formula; space group; system; theory; remark; result; measured
Sc-Cu-Zn compound Sc2Cu2Zn; P4/mbm, No. 127; Ag dopant on a Zn site, 1 in 6; DFT (PBEsol); -; density of states within about 0.4 eV of the Fermi energy 0.802 states/eV per atom; -
zirconium tantalum tungsten carbide (Zr2Ta2WC5); C2/m, No. 12; B dopant on a C site (next to 3 Ta and 3 Zr), 1 in 15; hybrid DFT (HSE06); -; density of states within about 0.4 eV of the Fermi energy 0.210 states/eV per atom; -
yttrium copper tin germanide (Y2Cu4SnGe3); C222, No. 21; Li dopant on a Cu site (site 3 of 3), 1 in 12; DFT (PBEsol); -; density of states within about 0.4 eV of the Fermi energy 0.328 states/eV per atom; -
Sc2SbTe; R-3m; -; optB86b-vdW; -; density of states within about 0.4 eV of the Fermi energy 0.561 states/eV per atom; -
Ti3Pd2PtGe2Si; Amm2, No. 38; -; DFT (LDA); doubtful: the average over energy may be far from the value at the Fermi level itself, and can even change the other way; density of states within about 0.4 eV of the Fermi energy 0.674 states/eV per atom; -
hafnium zirconium titanium nitride (Hf3Zr2TiN6); P-3m1, No. 164; S dopant on a N site (site 2 of 3), 1 in 24; r2SCAN+D3(BJ); -; density of states within about 0.4 eV of the Fermi energy 0.312 states/eV per atom; -
tantalum molybdenum nitride (TaMoN); P4/nmm, No. 129; Mn dopant on a Ta site, 1 in 8; WC; -; "density of states within about 0.4 eV of the Fermi energy 0.328 states/eV per atom; electron spin polarization in an energy window around EF 12.19 %; net magnetic moment of the simulation cell (spin only) 3.917 μB; largest atomic spin magnetic moment 3.641 μB"; -
TaIr; Pmma; Sb substituting for Ta (site 1 of 2), 1 in 12; HSE03; -; density of states within about 0.4 eV of the Fermi energy 0.617 states/eV per atom; -
Sr2Ag3In6; P31m; -; HISS; -; density of states within about 0.4 eV of the Fermi energy 0.342 states/eV per atom; -
Rh-Pd-Cu-In compound RhPdCuIn; F-43m, No. 216; Ag dopant on a Rh site, 1 in 8; WC; -; density of states within about 0.4 eV of the Fermi energy 0.327 states/eV per atom; -
Ti-Cu-Al compound Ti2CuAl; Pmmm, No. 47; neutral Cu vacancy, 32-atom cell; AM05; -; density of states within about 0.4 eV of the Fermi energy 0.967 states/eV per atom; -
HfZr5P2As2; Cm, No. 8; -; r2SCAN+D3(BJ)+SOC; -; density of states within about 0.4 eV of the Fermi energy 0.542 states/eV per atom; -
yttrium telluride (Y5Te); P4/mmm, No. 123; P dopant on a Te site, 1 in 4; hybrid DFT (HSE06); -; density of states within about 0.4 eV of the Fermi energy 1.135 states/eV per atom; -
V-Pd compound V3Pd4; Cmmm, No. 65; -; hybrid DFT (HSE06); -; density of states within about 0.4 eV of the Fermi energy 0.694 states/eV per atom; -
Y-Ir-Al compound Y2IrAl3; P6_3/mmc, No. 194; Ca dopant on an Y site, 1 in 12; optB88-vdW; -; density of states within about 0.4 eV of the Fermi energy 0.523 states/eV per atom; -
Mg-La-In compound MgLa12In3; P4/mmm, No. 123; -; DFT (PBEsol); -; "density of states within about 0.4 eV of the Fermi energy 1.268 states/eV per atom; shear modulus (VRH average) 21.23 GPa; Young's modulus E in the Hill approximation 54.21 GPa; elastic tensor component C11 60.77 GPa; elastic tensor component C12 30.74 GPa; elastic tensor component C13 30.00 GPa"; -
AgBiTe2 (silver bismuth ditelluride); R-3m, No. 166; P dopant on a Te site, 1 in 14; N12; -; density of states within about 0.4 eV of the Fermi energy 0.339 states/eV per atom; -
Y4C2Te; P2_1/m, No. 11; I dopant on a Te site, 1 in 4; DFT (PBEsol); -; density of states within about 0.4 eV of the Fermi energy 0.521 states/eV per atom; -
magnesium ruthenium cobalt silicide (MgRuCoSi); F-43m, No. 216; -; hybrid DFT (HSE06); -; density of states within about 0.4 eV of the Fermi energy 0.254 states/eV per atom; -
tantalum niobium molybdenum sulfide (Ta3NbMoS10); Cm, No. 8; Se dopant on a S site (site 7 of 10), 1 in 30; optB88-vdW; doubtful: the average over energy may be far from the value at the Fermi level itself, and can even change the other way; density of states within about 0.4 eV of the Fermi energy 0.541 states/eV per atom; -
Ni-Cu compound Ni4Cu; C2/m, No. 12; -; BLYP; -; "density of states within about 0.4 eV of the Fermi energy 1.400 states/eV per atom; electron spin polarization in an energy window around EF -52.86 %; largest atomic spin magnetic moment 0.559 μB"; -
β-LiSn; I41/amd; -; r2SCAN+SOC; -; density of states within about 0.4 eV of the Fermi energy 0.244 states/eV per atom; -
barium scandium niobium oxide (Ba4ScNb3O12); Im-3m, No. 229; neutral B in an interstitial position, 40-atom cell; DFT (r2SCAN); -; density of states within about 0.4 eV of the Fermi energy 0.198 states/eV per atom; -
ZrTaSn2S8; P2/m; In substituting for Sn (site 2 of 2), 1 in 4; rVV10; doubtful: the average over energy may be far from the value at the Fermi level itself, and can even change the other way; density of states within about 0.4 eV of the Fermi energy 0.380 states/eV per atom; -
NbRhSi; Pnma; -; optB88-vdW; -; density of states within about 0.4 eV of the Fermi energy 0.441 states/eV per atom; -
Ti-W-Al compound TiW2Al9; Fmmm, No. 69; -; DFT (r2SCAN); -; "density of states within about 0.4 eV of the Fermi energy 0.339 states/eV per atom; formation energy referenced to the I4/mmm phases of TiAl3 and WAl3 -41.58 meV/atom"; -
Sr-Bi compound Sr5Bi3; P6_3/mcm, No. 193; Pb dopant on a Bi site, 1 in 12; r2SCAN+SOC; -; density of states within about 0.4 eV of the Fermi energy 0.278 states/eV per atom; -
Si4C; Imm2, No. 44; neutral Cu in an interstitial position, 30-atom cell; DFT (r2SCAN); -; density of states within about 0.4 eV of the Fermi energy 0.112 states/eV per atom; -
hafnium iron antimonide (Hf5FeSb2); C2/c, No. 15; -; DFT (r2SCAN); -; density of states within about 0.4 eV of the Fermi energy 0.878 states/eV per atom; -
Ti3Sb; I4/mmm; neutral O interstitial, 36-atom cell; hybrid DFT (HSE06); -; "density of states within about 0.4 eV of the Fermi energy 0.591 states/eV per atom; electron spin polarization in an energy window around EF 11.26 %; net magnetic moment of the simulation cell (spin only) 6.616 μB; largest atomic spin magnetic moment 1.117 μB"; -
Mg-In-Bi compound Mg14InBi; P-6m2, No. 187; neutral Mg vacancy (next to 1 Bi, 1 In and 10 Mg), 48-atom cell; DFT (r2SCAN); doubtful; density of states within about 0.4 eV of the Fermi energy 0.372 states/eV per atom; -
Heusler Co2FeSi; -; -; DFT (r2SCAN); -; "density of states within about 0.4 eV of the Fermi energy 0.311 states/eV per atom; electron spin polarization in an energy window around EF -11.03 %; largest atomic spin magnetic moment 3.124 μB"; ordered moment = 2.6 μB (L2_1 full Heusler, for Fe, 300 K, XMCD at L2)